First-principles data

Task: estimate the DFT-LDA result for 1T-titanium(IV) selenide (pressurized to 0.5 GPa).
Answer: volume 19.5 Å³ per atom
In the lab, TiSe2 (P-3m1) at ambient pressure shows a volume of 21.60 Å³/atom (diffraction).

Task: estimate the SCAN result for TiNbVN$_{3}$ in Imm2 (remark: doubtful: it includes the strain energy of another functional's geometry).
Answer: E$_{form}$ -1.43 eV atom⁻¹

Task: estimate the DFT (PBE) result for ScInGa$_{2}$O$_{6}$ in R3 (+0.75% equibiaxial strain in (0001)).
Answer: harmonic average of the effective mass of holes over crystal directions 2.093 m0

Task: estimate the PBE+D3 result for Sb2SSeTe in R3m (+1.5% biaxial strain in the (0001) plane, other dimensions held).
Answer: theoretical lowest direct bandgap 0.514 eV